According to rev-vdW-DF2, neutral antisite Nb on the Mo sublattice (NbMo) (next to 3 S and 3 Se) in NbMo3S4Se4 (Pm) (calculated in a cell of 24 atoms) has a density of states within about 0.4 eV of the Fermi level of 0.376 states/eV per atom.
At the SevenNet-l3i5 (machine-learned potential) level, LiLa2TaO6 (P21/c) shows a lowest optical phonon at the zone centre (negative if imaginary) of 57.91 cm⁻¹.
At the WC level, a (010) slab of diaspore (HAlO2) (Pnma) (7.1 Å thick layer) (remark: doubtful: it includes the strain energy of another functional's geometry) shows a surface energy of 2.12 J/m2. Measurements on HAlO2 (boehmite, Cmcm) find a mean surface energy of 0.5 J/m².
At the revPBE level, the ordered Sn0.5Ge0.25Si0.25(010) surface (Cm) (5.5 Å thick layer) (remark: doubtful) shows a density of states within about 0.2 eV of the Fermi level of 0.534 states/eV per atom.
According to r²SCAN, the ZrGeTe(100) surface (P4/nmm) (9.6 Å thick layer) has a surface energy of 1.26 J/m2.
At the PBE0 level, Na2Li2AgCl3Br2 (Imm2) (remark: doubtful: it includes the strain energy of another functional's geometry) shows an energy of mixing from Na4AgCl3Br2 and Li4AgCl3Br2 in the Immm structure of 14.25 meV/atom.
According to GGA-PBE, TiNbCN (R3m) has a volume of 10.5 Å³/atom.
At the GGA-PBEsol level, the (10-10) surface of PtVSi (P63/mmc) (3.6 Å film) shows a mean distance to the nearest neighbour of 2.461 Å, a distance between the film's outermost nuclei of 2.406 Å and a shortest distance between two atoms of 2.365 Å.
At the GGA-PBE level, ordered MoAs0.5P0.5 (Pmc2_1) shows a lattice constant a of 3.314 Å, a lattice constant b of 6.385 Å, a lattice constant c of 5.874 Å, a density of 7.957 g/cm³, a mean distance to the nearest neighbour of 2.492 Å and a shortest distance between two atoms of 2.466 Å.
At the SCAN level, an isolated sheet of PbHgTe2 (R3m) (2-layer) (remark: doubtful) shows an electron affinity of 4.91 eV.
At the GGA-PBEsol level, ordered TiSi0.5Ge0.5 (P2/m) (with +1.5% equibiaxial strain parallel to (001) in the ordered crystal's frame) shows a lattice constant a of 2.866 Å, a lattice constant b of 3.828 Å and a lattice constant c of 5.592 Å.
According to GGA-PBE, the BaSrCuO3(100) surface (Pmmn) (7.4 Å thick layer) has a density of states within about 0.2 eV of the Fermi level of 0.219 states/eV per atom, a largest spin moment on one atom of 0.085 μB and a spin polarisation near the Fermi level of 21.60 %.
At the GGA-PBE level, monoclinic ZrO2 (P21/c) shows a volume of 11.9 Å³/atom. When ZrO2 (P21/c) is measured, the volume is 11.72 Å³/atom (diffraction).
According to GGA-PBE, the alpha-Fe(001) surface (10.1 Å thick layer) has a net magnetic moment of 2.43 μB/atom.
At the SCAN level, Se substituting for P in Al2NP (R-3m) (1 in 7) shows a density of states within about 0.4 eV of the Fermi level of 0.166 states/eV per atom.
According to GGA-PBEsol, B1 MgO has a volume of 9.4 Å³/atom. Experimentally, it has a volume of 9.34 Å³/atom (300 K, diffraction).
At the HSE level, the alpha-PbO2-type TiO2(001) surface (12.2 Å thick layer) shows a theoretical band gap of 3.94 eV. Measurements on TiO2 (Pbcn) find a band gap of 3.18 eV (powder, nanostructure, valence-loss EELS and UV-VIS diffuse reflectance).
According to SevenNet-l3i5 (machine-learned potential), a neutral Al monovacancy (VAl) (site 1 of 2) in Pd3Li3Al2 (Pmm2) (32-atom supercell, referenced to the pure elements) has a formation energy of 1.56 eV.
According to GGA-PBE, the (11-20) surface of NiCoSi4 (R-3m) (5.7 Å film) has a mean distance to the nearest neighbour of 2.312 Å, a distance between the film's outermost nuclei of 3.867 Å and a shortest distance between two atoms of 2.294 Å.
According to GGA-PBEsol, substitutional Zn on the In site (ZnIn) in ordered Al0.5In0.5 (R-3m) (substituted fraction x = 1/16) (remark: doubtful: it includes the strain energy of another functional's geometry) has a substitution energy of -0.08 eV.
According to GGA-PBE, a neutral Si monovacancy (VSi) (site 1 of 4) in Si4GeC3 (Cm) (calculated in a cell of 32 atoms) has a density of states within about 0.4 eV of the Fermi level of 0.100 states/eV per atom.
According to GGA-PBEsol, neutral antisite Au on the Hf sublattice (AuHf) (next to 2 Ag, 9 Al, 1 Au and 4 Hf) in Hf4AuAgAl6 (C2/m) (calculated in a cell of 36 atoms) has a density of states within about 0.4 eV of the Fermi level of 0.560 states/eV per atom.
At the PBE+D3(BJ) level, an isolated sheet of InBiSb4Se6Te3 (remark: doubtful) shows an ionization energy of 5.39 eV.
At the optB88-vdW level, a sheet of Ta2PdSe6 (C2/m) (1 layer) shows a work function of 5.15 eV.
According to PET-OMAD-S (machine-learned potential), ordered Al0.25In0.75As (P-43m) has a formation energy of -0.25 eV/atom.
At the MACE-MPA-0 (machine-learned potential) level, the (110) surface of PdNiSi2 (Pmm2) (11.4 Å film) shows a surface energy of 0.89 J/m2.
According to PET-OMat-S (machine-learned potential), HfWO4 (P2_1/c) has a shear modulus (Hill average) of 86.15 GPa, a Young's modulus (Hill average) of 227.7 GPa, a Poisson's ratio (Hill average) of 0.322, a longitudinal speed of sound in a polycrystal of 5.914 km/s, a transverse speed of sound in a polycrystal of 3.033 km/s and an elastic Debye temperature of 434.7 K.
At the GGA-PBEsol level, the ordered PbTe0.25S0.25Se0.5(100) surface (I4/mmm) (9.2 Å thick layer) shows an electron affinity of 3.87 eV.
According to HSEsol, the InN(110) surface (F-43m) (8.9 Å thick layer) has a theoretical band gap of 1.08 eV. As measured, bulk InN (zincblende, F-43m) has a band gap of 0.61 eV (direct).
At the GGA-PBE level, Nb substituting for Zr (4-fold site) in Zr3TiO8 (I-42m) (1 in 12) (remark: doubtful) shows a largest spin moment on one atom of 0.355 μB.
According to r²SCAN, WGeSi (Cm) (remark: doubtful: it includes the strain energy of another functional's geometry) has a formation energy of -0.06 eV/atom.
At the PBE+D3(BJ) level, Hf3S4Se2 (Cm) shows a volume of 22.5 Å³/atom.